First-principles data

HSE06 predicts that Zr3TiO8 (Cm) has an atomic volume of 14.0 Å³/atom. r2SCAN gives Rh5Cu2 (Immm) an atomic volume of 13.2 Å³/atom. r2SCAN gives orthorhombic SrZn (#62) an atomic volume of 31.4 Å³/atom. r²SCAN+rVV10 predicts that monoclinic Co3NiSe7S (#8) has an atomic volume of 17.5 Å³/atom. Measurements on K2O (Fm-3m) find a volume of 22.22 Å³/atom (diffraction). r2SCAN gives antifluorite K2O an atomic volume of 21.5 Å³/atom. PBEsol gives cubic Ga3PtAg12 (#229) an atomic volume of 16.3 Å³/atom. PBEsol predicts that tetragonal ordered Sr2.5Ca0.5Zn2 (#123) has an atomic volume of 31.3 Å³/atom. PBEsol gives triclinic MoIr3Co2 (#2) an atomic volume of 13.1 Å³/atom. PBEsol predicts that monoclinic ordered Si0.25Ge0.75O2 (#9) has an atomic volume of 12.8 Å³/atom. HSE06 gives cubic CsVCl6 (#216) an atomic volume of 35.4 Å³/atom. PBEsol predicts that Rb2SbF5 (Cmcm) has an atomic volume of 18.9 Å³/atom. r2SCAN gives orthorhombic ZrAuAl2 (#63) an atomic volume of 17.8 Å³/atom.